HfO₂ [Pbcn] by MACE-MPA-0 (machine-learned potential) => formation energy -3.72 eV/atom; vs expt.: HfO2 (phase not stated): formation enthalpy -266 kcal/mol, or -3.84 eV/atom (298 K)
ordered Ta₁.₅Nb₀.₅W [P4/mmm] by r²SCAN => DOS within ~0.2 eV of EF 0.932 states/eV per atom
MgTl2SiS4 [I-42m] by HSE => average volume per atom 24.5 Å^3/atom
NbMoSeTe₃ [P3m1] by rVV10 => lowest zone-center optical phonon frequency (negative if imaginary) 20.58 1/cm
antifluorite K₂S, +2% [111] uniaxial strain by PET-OMAD-S (machine-learned potential) => average volume per atom 33.2 Å^3/atom; vs expt.: unstrained K2S (Fm-3m): volume 33.65 Å³/atom (diffraction)
PtPbBiO₆ [P312] by GGA-PBEsol => bulk elastic modulus 85 GPa
ordered MoGe₀.₂₅Si₁.₇₅ [Pmm2] by SevenNet-l3i5 (machine-learned potential) => average volume per atom 13.9 Å^3/atom
double perovskite Sr₂AlTaO₆, -1.2% [001] uniaxial strain by BEEF-vdW => theoretical direct band gap 3.626 eV
TlCl₂Br [Cm], at 1.5 gigapascals by SevenNet-l3i5+D3(BJ) (machine-learned potential) (remark: without LO-TO splitting) => maximum zone-center phonon frequency (no LO-TO splitting) 231 1/cm
K₃Cl₂Br [P3̄m1] by HSE => formation energy -2.02 eV/atom
TiMo₇ [P4/mmm], ε_biax = -3% in the (001) plane by HSE => average volume per atom 14.8 Å^3/atom
Co₂C [Pnnm], uniaxially strained by +2.4% along [100], zero transverse strain by HSE => theoretical VBM–CBM gap 0.00 eV
In2STe2 [Imm2] by LDA => theoretical direct band gap 0.880 eV
NbCo₂Ni [P4/mmm] by MACE-MPA-0 (machine-learned potential) => lowest zone-center optical phonon frequency (negative if imaginary) 164.0 1/cm
SrCuAgGeSSe₃ [P1] by r²SCAN (remark: without LO-TO splitting) => maximum zone-center phonon frequency (no LO-TO splitting) 371 1/cm
BaSrTiS₄ [P2₁/m] by HSE => a-axis length 6.880 Å, lattice constant b 6.795 Å, lattice parameter c 8.638 Å, calculated density 3.472 g/cc, average nearest-neighbor distance ⟨dNN⟩ 2.481 Å, β angle of the conventional unit cell 108.2 °
Lu₃CuO₆ [P1̄], +1% [100] uniaxial strain by MACE-MPA-0 (machine-learned potential) => strain energy 0.621 meV atom⁻¹, applied uniaxial stress (σ > 0 for tension) 1.596 GPa
La3YSe4 [Pm-3m] by GGA-PBEsol => calculated density 6.483 g/cc, average nearest-neighbor distance ⟨dNN⟩ 2.974 Å, a-axis length 5.948 Å, mean La–neighbor distance (6 nearest neighbors) 2.974 Å, mean Y–neighbor distance (6 nearest neighbors) 2.974 Å
Mg₄CuGa [I422] by AM05 => formation energy -0.10 eV/atom
palmierite-type Ba3Nb2O8 [R-3m], -3% biaxial strain in the (10-10) plane, other dimensions held by r²SCAN => average nearest-neighbor distance ⟨dNN⟩ 2.001 Å, distance from Ba to its farthest first-shell neighbor 2.721 Å
CuAgIn [Cc] by r2SCAN+rVV10 => DOS within ~0.4 eV of EF 0.207 states/eV per atom
Li₂O [P4₂/mnm], ε_biax = +3% in the (001) plane by HSEsol => theoretical VBM–CBM gap 4.61 eV; vs expt.: unstrained Li2O (Fm-3m): band gap 8.0 eV (single crystal)
PbSnSSe [R3m], at 1 gigapascals by r²SCAN (remark: doubtful: the cell may not be fully relaxed) => lowest zone-center optical phonon frequency (negative if imaginary) -26.16 1/cm
ZrRuZn₂ [P4/mmm] by GGA-PBEsol => lowest zone-center optical phonon frequency (negative if imaginary) 103.6 1/cm
CsNaCdSe₂ [I4̄m2] by r²SCAN => orientation-averaged phonon thermal conductivity at 300 K 0.955 W/(m·K), basal-plane (⊥ c) lattice thermal conductivity at T = 300 K 1.152 W/(m·K), c-axis lattice thermal conductivity at 300 K 0.559 W/(m·K), isotopically pure lattice thermal conductivity κ_pure at 300 K, averaged over x, y and z 0.960 W/(m·K)
Ca₂PtO₄ [Pbam] by r2SCAN+rVV10 => me* 0.94 m₀
AgIn₃As₂Se₂ [P4̄m2] by r²SCAN => elastic stiffness c44 24.10 GPa, Hill-averaged Poisson ratio 0.338, polycrystalline longitudinal sound velocity 3.794 km s⁻¹, polycrystalline transverse sound velocity 1.877 km s⁻¹, Debye temperature (elastic) 205.8 K
TiIrPtNi [Pmmm] by r²SCAN => a-axis length 3.662 Å, lattice constant b 3.813 Å, lattice parameter c 3.904 Å, calculated density 15.04 g/cc, average nearest-neighbor distance ⟨dNN⟩ 2.643 Å
Mg₃Rh₂CuIn₃ [P6̄2m] by r²SCAN => phonon-limited basal-plane resistivity at 300 K 16.34 uOhm cm, c-axis electron-phonon resistivity at 300 K 25.64 uOhm cm, electron-phonon coupling strength λ 0.318, electron mean free path λ (300 K) 9.791 nm
Nb8V [I4/mmm] by SevenNet-0 (machine-learned potential) => bulk elastic modulus 175 GPa
CrMo₂Ir₆Zn₃ [Cmmm] by MACE-MPA-0 (machine-learned potential) => average volume per atom 14.3 Å^3/atom
CdCoSnSe4 [I-4] by r2SCAN0 (remark: not the ground state) => magnetic moment per atom 0.43 μ_B/atom